According to DFT (PBEsol), cubic CuLiS [F4̄3m, No. 216] (under 4 GPa) has an a-axis lattice constant of 5.398 Å, a calculated density of 4.330 g/cm³, an average distance from each atom to its closest neighbor of 2.338 Å, a minimum first-shell distance around Cu of 2.338 Å, a distance from copper to the furthest atom in its first coordination sphere of 2.338 Å and a change in cell volume of -4.571 %.

According to DFT (PBEsol), MnCo3 [P4/mmm] has an a-axis lattice constant of 2.781 Å, a unit-cell edge length c of 5.712 Å, a calculated density of 8.713 g/cm³, an average distance from each atom to its closest neighbor of 2.421 Å, a minimum first-shell distance around Co of 2.412 Å and a distance from cobalt to the furthest atom in its first coordination sphere of 2.448 Å.

According to DFT (PBEsol), siderite (FeCO3) [R-3c] (+2% biaxial strain in the (11-20) plane) has an a-axis lattice constant of 4.725 Å, a unit-cell edge length c of 15.19 Å, a calculated density of 4.007 g/cm³, an average distance from each atom to its closest neighbor of 1.453 Å, a minimum first-shell distance around C of 1.291 Å and a distance from carbon to the furthest atom in its first coordination sphere of 1.294 Å. In experiments on unstrained FeCO3 (R-3c), a = 4.689, c = 15.373 Å (diffraction). In experiments on unstrained FeCO3 (siderite, R-3c), the density is 3.85 g/cm³.

At the DFT (PBEsol) level, tetragonal Ru₂LaSi₂ [I4/mmm, No. 139] shows an a-axis lattice constant of 4.199 Å, a unit-cell edge length c of 9.849 Å, a calculated density of 7.597 g/cm³ and an average distance from each atom to its closest neighbor of 2.546 Å. Measurements on it find a = 4.22, c = 9.951 Å (diffraction).

At the DFT (PBE) level, rhombohedral CdB₂ZrO₆ [R3̄, No. 148] shows an a-axis lattice constant of 4.960 Å, a unit-cell edge length c of 15.98 Å, a calculated density of 4.701 g/cm³ and an average distance from each atom to its closest neighbor of 1.558 Å.

At the DFT (PBE) level, a freestanding sheet of NiO shows an a-axis lattice constant of 2.708 Å, an average distance from each atom to its closest neighbor of 1.915 Å, a thickness t measured between outermost atomic centres of 0.000 Å, a minimum first-shell distance around O of 1.915 Å and a distance from oxygen to the furthest atom in its first coordination sphere of 1.915 Å.

According to PBE+D3(BJ), trigonal TiWSSe₃ [P3m1, No. 156] (ε_biax = -4.5% in the (0001) plane) has an a-axis lattice constant of 3.165 Å, a unit-cell edge length c of 12.74 Å, a calculated density of 7.525 g/cm³, an average distance from each atom to its closest neighbor of 2.476 Å, a minimum first-shell distance around Se of 2.507 Å and a distance from selenium to the furthest atom in its first coordination sphere of 2.525 Å.

At the DFT (PBE) level, monoclinic CrTiHf₂N₄ [P2/m, No. 10] (ε_biax = -1.5% in the (100) plane) shows an a-axis lattice constant of 5.303 Å, a b-axis length of 3.093 Å, a unit-cell edge length c of 5.317 Å, a calculated density of 10.37 g/cm³, an average distance from each atom to its closest neighbor of 2.155 Å and a minimum first-shell distance around Hf of 2.197 Å.

At the DFT (PBEsol) level, tetragonal AlMnLa₂O₆ [P4/mmm, No. 123] shows an a-axis lattice constant of 3.815 Å, a unit-cell edge length c of 7.569 Å, a calculated density of 6.868 g/cm³, an average distance from each atom to its closest neighbor of 2.049 Å, a minimum first-shell distance around Mn of 1.908 Å and a distance from manganese to the furthest atom in its first coordination sphere of 1.923 Å.

At the DFT (PBEsol) level, ScGaAlN3 [I4mm] (-1% biaxial strain in the (001) plane) shows an a-axis lattice constant of 3.018 Å, a unit-cell edge length c of 12.73 Å, a calculated density of 5.263 g/cm³, an average distance from each atom to its closest neighbor of 2.038 Å, a minimum first-shell distance around Sc of 2.136 Å and a distance from scandium to the furthest atom in its first coordination sphere of 2.208 Å.

At the DFT (PBEsol) level, LiVOS [P3m1] shows an a-axis lattice constant of 2.928 Å, a unit-cell edge length c of 5.930 Å, a calculated density of 3.995 g/cm³ and an average distance from each atom to its closest neighbor of 2.138 Å.

According to DFT (PBEsol), rhombohedral Zr₅C₂N₃ [R3̄m, No. 166] (ε_biax = +2.4% in the (0001) plane) has an a-axis lattice constant of 3.336 Å, a unit-cell edge length c of 39.21 Å, a calculated density of 6.883 g/cm³, an average distance from each atom to its closest neighbor of 2.316 Å, a minimum first-shell distance around C of 2.318 Å and a distance from carbon to the furthest atom in its first coordination sphere of 2.328 Å.